crystal & symmetry & system & method & volume [Å³ per atom] & observed \\
\hline
BaPtGe & P2$_{1}$3 & - & DFT-PBE & 27 & volume = 25.59 Å³/atom (diffraction) \\
YScH$_{6}$O$_{6}$ & P$\bar{6}$ & - & DFT-PBEsol & 8 & - \\
purple gold (Al$_{2}$Au) & - & - & PET-OMat-S (machine-learned potential) & 18 & volume = 18.00 Å³/atom (diffraction) \\
PdCrO2 & C2/m & -1.5% uniaxial strain along [010] & DFT-PBE & 11 & - \\